{"compound": "Pb5S4Se (100)", "space_group": "Immm, no. 71", "system": "8.6 Å thick film", "method": "PBE", "valence band maximum below the vacuum level [eV]": 4.67}
{"compound": "gallium selenide", "space_group": "C2/m, no. 12", "system": "2D sheet, 2L", "experiment": "GaSe (P-6m2): ionisation energy = 5.4 eV (ultraviolet photoemission in ultrahigh vacuum)", "method": "r2SCAN+D3(BJ)", "valence band maximum below the vacuum level [eV]": 5.34}
{"compound": "Y2ScInN4 (010)", "space_group": "C2/m, no. 12", "system": "5.0 Å thick film", "method": "HSE03", "remark": "doubtful: the step to a band edge, which was taken from another method's bands, may not hold here", "valence band maximum below the vacuum level [eV]": 3.43}
{"compound": "BiSbSeTe2", "system": "2D sheet", "method": "PBE+D3(BJ)", "remark": "doubtful", "valence band maximum below the vacuum level [eV]": 5.22}
{"compound": "CdIn4As4S (11-20)", "space_group": "R3m, no. 160", "system": "4.3 Å thick film", "method": "HSE06", "valence band maximum below the vacuum level [eV]": 5.59}
{"compound": "K4ZnP2 (11-20)", "space_group": "R-3m, no. 166", "system": "11.2 Å thick film", "method": "PBE", "valence band maximum below the vacuum level [eV]": 2.09}
{"compound": "TiSiC2", "space_group": "P63mc", "system": "(10-10) surface, 5.5 Å film", "method": "PBE", "valence band maximum below the vacuum level [eV]": 3.34}
{"compound": "WSSe", "system": "neutral Se-on-S antisite in a sheet, 36-atom cell", "method": "HSE06@PBE", "remark": "doubtful", "valence band maximum below the vacuum level [eV]": 5.92}
{"compound": "Sb4SeTe5", "space_group": "P2/m", "system": "sheet, 3 layers", "method": "HSEsol", "valence band maximum below the vacuum level [eV]": 5.05}
{"compound": "Bi4Sb2TeS8", "system": "2D sheet", "method": "PBEsol", "valence band maximum below the vacuum level [eV]": 5.88}
{"compound": "PbBrI", "space_group": "P3m1, no. 156", "system": "2D sheet, 4L", "method": "rev-vdW-DF2", "remark": "doubtful", "valence band maximum below the vacuum level [eV]": 6.98}
{"compound": "MgCdZnO3 (11-20)", "space_group": "P3m1, no. 156", "system": "7.8 Å thick film", "method": "r2SCAN", "valence band maximum below the vacuum level [eV]": 5.99}
{"compound": "AlBN2", "system": "(11-20) film, about 7 Å thick (on the ordered crystal's own axes)", "method": "PBE", "valence band maximum below the vacuum level [eV]": 4.94}
{"compound": "zinc chloride", "space_group": "R-3m, no. 166", "system": "2D sheet, 4L", "method": "RPBE+D3(BJ)", "valence band maximum below the vacuum level [eV]": 7.78}
{"compound": "Sn2SSe", "space_group": "R-3m", "system": "(11-20) surface, 8.3 Å film", "method": "PBEsol", "valence band maximum below the vacuum level [eV]": 4.55}
{"compound": "GaAl4Sb5 (100)", "space_group": "Imm2, no. 44", "system": "8.7 Å thick film", "method": "TPSS", "valence band maximum below the vacuum level [eV]": 4.84}
{"compound": "w-boron nitride (10-10)", "space_group": "P63mc, no. 186", "system": "11.1 Å thick film", "method": "LDA", "valence band maximum below the vacuum level [eV]": 6.77}
{"compound": "beta-silicon carbide (110)", "system": "15.4 Å film with H-terminated surfaces", "method": "r2SCAN", "valence band maximum below the vacuum level [eV]": 5.24}
{"compound": "cuprous oxide (111)", "space_group": "Pn-3m, no. 224", "system": "9.8 Å thick film", "experiment": "ionisation energy = 5.78 eV ((111) face, 90 K, 6 eV laser photoemission)", "method": "PBE+rVV10L", "valence band maximum below the vacuum level [eV]": 4.86}
{"compound": "PbS", "system": "(001) film, about 12 Å thick", "method": "rVV10", "valence band maximum below the vacuum level [eV]": 4.43}
{"compound": "Hf2ZrSe6", "system": "2D sheet", "method": "PW91", "valence band maximum below the vacuum level [eV]": 5.65}
{"compound": "orthorhombic germanium monosulfide", "space_group": "Pnma, no. 62", "system": "2D sheet, 1-layer-thick film", "experiment": "GeS (orthorhombic (GeS-type, Pnma)): ionisation energy = 5.7 eV (photoemission)", "method": "LDA", "remark": "doubtful: it relaxed to a cell whose proportions differ from the given one's by over 8%", "valence band maximum below the vacuum level [eV]": 4.62}
{"compound": "Sn2GeSe6", "system": "neutral vacancy on the Sn sublattice (V_{Sn}) in a sheet, periodic cell with 27 atoms", "method": "PBE", "remark": "doubtful", "valence band maximum below the vacuum level [eV]": 5.39}
{"compound": "TaNbO5 (010)", "space_group": "P21/m, no. 11", "system": "7.7 Å thick film", "method": "PBE", "valence band maximum below the vacuum level [eV]": 6.48}